TM predicts that the intermetallic Mg2YNi(110) surface in No. 63 (film 11.1 angstroms in thickness) (remark: doubtful: it includes the strain energy of another functional's geometry) has a surface energy of 1.37 J/m2.

PBEsol gives a substitutional Nb impurity at the Ag site (5-fold site) in Ag6SiSO8 in No. 141 (sublattice concentration 1/12) (remark: doubtful) a net spin moment of the cell of 0.327 μB and a largest spin moment on one atom of 0.177 μB.

LDA predicts that the (10-10) surface of Mg3TiRh4 in R-3m (6.3 Å film) has a work function of 3.94 eV.

PBEsol+DMFT gives a film with its surfaces parallel to the (101) planes of intermetallic Cu2Al5 (around 8 angstroms thick, outermost copper swapped out for nickel) a calculated band gap of 0.00 eV.

MS0 predicts that a neutral S-on-Se antisite (site 3 of 3) in Zn2SSe in No. 6 (24-atom supercell, referenced to the pure elements) (remark: doubtful: it includes the strain energy of another functional's geometry) has a formation energy of -0.26 eV.

PBEsol predicts that a film with its surfaces parallel to the (001) planes of intermetallic MgRhZn (ca. 14 Å thick, in the ordered crystal's own setting) has a work function of 3.84 eV.

HSE06 gives a substitutional P impurity at the Mg site in magnesium metagermanate ilmenite (sublattice concentration 1/8) a calculated widest gap near the Fermi level of 2.052 eV, a calculated gap between filled and empty levels of 1.382 eV, a net spin moment of the cell of 1 μB and a largest spin moment on one atom of 0.385 μB. In experiments on undoped MgGeO3 (Pbca), the optical gap is 5.68 eV (polycrystal, 295 K, diffuse reflectance).

r²SCAN+SOC gives La3GeS2 in No. 71 a formation energy of -2.02 eV/atom.

r²SCAN+D3(BJ) gives a substitutional C impurity at the N site (site 3 of 4) in Sc6InN7 (scandium indium nitride) in No. 139 (7.14% C-doped) a calculated gap between filled and empty levels of 0.000 eV.

HSEsol gives the (100) surface plane of Ba2CdSb2 (barium cadmium antimonide) in No. 36 (film 7.3 angstroms in thickness) a calculated band gap of 0.83 eV.

HSE06 gives a film with its surfaces parallel to the (100) planes of ruthenium diboride (RuB2) (approximately 10 Å thick) a calculated band gap of 0.00 eV.

HSE06 predicts that a neutral Rh-on-Ga antisite in intermetallic Li2RhGa in No. 216 (32-atom supercell, referenced to the pure elements) (remark: doubtful: it includes the strain energy of another functional's geometry) has a formation energy of 1.85 eV.